| crystal | space group | theory | volume [Å³ per atom] | experiment |
|---|---|---|---|---|
| BaLa3Cr3TiO12 | Pmmm | r2SCAN+U | 11.9 | - |
| Pd₂AgAu | I4/mmm | r2SCAN | 16.1 | - |
| Rh₅Ga₂As | Pbam | r2SCAN | 13.9 | - |
| Li₃MnSc₂S₆ | C2/m | r2SCAN | 17.4 | - |
| Y₃Au₂Ga₃ | Cmcm | r2SCAN | 21.4 | - |
| Hg₂O(NO₃) | P2₁/c | r2SCAN+rVV10 | 14.7 | - |
| Pd₂PtGe | Fmmm | r2SCAN | 15.0 | - |
| YGa₆Al | P4/mmm | r2SCAN | 18.4 | - |
| La2FeB10 | Pbam | r2SCAN | 10.5 | - |
| Y5Se | Cm | r2SCAN | 30.6 | - |
| KCe₂Br₇ | Cmmm | r2SCAN+U | 39.7 | - |
| FeRu₂Ir₆ | C2/m | r2SCAN | 13.9 | - |
| LaZrIr₂Al | I4̄m2 | r2SCAN | 20.8 | - |
| CoPtRuO6 | P-31c | r2SCAN+U | 10.7 | - |
| MgFe2Cr3O8 | Cm | r2SCAN+U | 10.6 | - |
| Ni6SnTeSe | I4mm | r2SCAN | 14.4 | - |
| SnNbCl₆ | C2/m | r2SCAN+rVV10 | 27.0 | - |
| Y4SiSeS2 | P2/m | r2SCAN | 22.9 | - |
| Ba₂CaLaSe₄ | P2/m | r2SCAN+rVV10 | 31.0 | - |
| Ru₂MnGa | P4/mmm | r2SCAN | 13.3 | - |
| Cs2LiVF6 | C2/m | r2SCAN+U | 17.2 | - |
| Zr₂N₂Te | P3̄m1 | r2SCAN | 16.8 | - |
| Na₄CuTeO₆ | C2/c | r2SCAN+U | 11.8 | - |
| AgAu6Zn2 | P-62m | r2SCAN | 16.8 | - |
| Pd₂Au₃In₂ | C2/m | r2SCAN | 17.6 | - |
| CaTi₂O₄ | Pmmn | r2SCAN+U | 12.5 | CaTi2O4 (Cmcm): volume 10.87 Å³/atom (diffraction) |
| NaFeF₆ | P4₂nm | r2SCAN+U | 14.4 | - |
| TaPt₉Ga₂ | P4/mmm | r2SCAN | 15.2 | - |
| HfZrAl₄ | F4̄3m | r2SCAN | 17.3 | - |
| NaCa₂PuF₈ | I4/mmm | r2SCAN | 13.9 | - |
| Na₄HF₃ | Pm3̄m | r2SCAN | 12.4 | - |
| Cr2FeIrN | Pmm2 | r2SCAN | 11.7 | - |